Ti2Ga (space group #194), structure from r2SCAN relaxation | RPA | atomization energy per atom 4.35 eV per atom
RbPb2Br5 (space group I4/mcm) | B3LYP | computed band gap 4.23 eV; vs measured: optical gap = 3.51 eV (tetragonal layered, powder, optical absorption spectroscopy)